First-principles data

We ran PET-OMat-S (machine-learned potential) on TaW6Nb (P4/mmm) and found that its Hill shear modulus is 107.3 GPa, its Young's modulus E in the Hill approximation is 283.9 GPa, its C11 is 405.0 GPa, its C12 is 208.7 GPa, its C13 is 184.3 GPa and its C33 is 430.7 GPa. We ran r²SCAN on HgMnCl2 (C2/m, #12) (remark: doubtful: it includes the strain energy of another functional's geometry) and found that its E_f is -1.16 eV per atom. We ran r2SCAN+D3(BJ) on C10H12O8 (P-1) (at 6 GPa) and found that its computed energy band gap is 3.19 eV. We ran GLLB-SC on Zn3Hg2MgSe6 (Pmm2, #25) and found that its computed lowest direct bandgap is 1.213 eV. When CrAu2 (I4/mmm) is calculated with r²SCAN, the total magnetic moment per atom is 0.00 μB per atom. We ran HSE06+D3(BJ) on C6H9GaF3NO (P21/c, #14) and found that its E_f is -0.71 eV per atom. When Ti3Zr3C2N4 (Pmm2, #25) is calculated with HSE, the computed energy band gap is 0.00 eV. We ran GGA-PBEsol on Fr2PdF5 (P4/mmm) (-1% biaxial strain in the (001) plane) and found that its atomic volume is 22.2 Å^3/atom. When NbLu3O7 (Cmcm, #63) is calculated with DD-RSH-CAM+SOC, the computed lowest direct bandgap is 5.478 eV. As measured, NbLu3O7 (alloy, Fm-3m) has a band gap of 3.8 eV (absorption edge in optical transmission). We ran HISS on C10H6B2F4N4 (C2/m, #12) and found that its computed energy band gap is 5.32 eV. When In3Ag4Y2 (P-3m1, #164) is calculated with HSE, the average DOS within approximately ±0.2 eV of the Fermi level is 0.253 states/eV per atom. When Mo2WTaSe8 (Imm2, #44) is calculated with TM (remark: doubtful: it includes the strain energy of another functional's geometry), the E_f is -0.73 eV per atom. We ran HSE on Hf2GeSiO8 (P2/m, #10) and found that its computed lowest direct bandgap is 3.507 eV. We ran rVV10 on CH4P2O (P-421m, #113) (at 3 GPa) and found that its atomic volume is 12.0 Å^3/atom. When Sr2Ra2SiGe (P-4m2, #115) (on the lattice of Ba2Sr2SiGe) is calculated with r²SCAN, the average nearest-neighbor distance is 3.394 Å and the mean distance between the radium site and the 4 closest atoms is 3.399 Å. When B2 MnNi is calculated with PBEsol+SOC, the total magnetic moment per atom is 2.14 μB per atom.